Hf2N2S (space group P-3m1), +0.75% uniaxial strain along [0001] / DFT-PBEsol / strain energy 0.499 meV atom⁻¹ / axial stress under uniaxial loading (tensile positive) 1.733 GPa
cubic intermetallic RhCu2 (space group Fd-3m, no. 227) / DFT-r2SCAN / atomic volume 12.3 Å^3/atom
galena (lead sulphide) (space group Fm-3m, no. 225), +1% biaxial strain in the (111) plane / WC / lowest optical-branch frequency at the BZ center (negative for an imaginary mode) 82.84 cm^-1
hexagonal intermetallic Pt3In (space group P63/mmc, no. 194) / HSEsol+SOC / calculated VBM–CBM gap 0.00 eV; vs experimental value: Pt3In (Cu3Au type, Pm-3m): band gap = 0 eV (a metal, no gap)
trigonal cesium mercury indium bromide (CsHgInBr6) (space group P312, no. 149) / PET-OMat-S+D3(BJ) (machine-learned potential) / atomic volume 39.2 Å^3/atom
hexagonal tungsten tin sulfide (WSnS4) (space group P-6m2, no. 187) / r2SCAN+D3(BJ) (remark: without LO-TO splitting) / maximum zone-center phonon frequency (no LO-TO splitting) 414 cm^-1
tetragonal cadmium zinc sulfide (CdZn3S4) (space group P-4m2, no. 115) / DFT-HSE06 / calculated VBM–CBM gap 2.90 eV; vs experimental value: Cd0.25Zn0.75S (alloy, P63mc): band gap = 3.2 eV (film, optical absorption)
C2HgN2S2 (space group C2/m), at 0.5 GPa / DD-RSH-CAM / calculated lowest direct band-gap energy E_dir 4.771 eV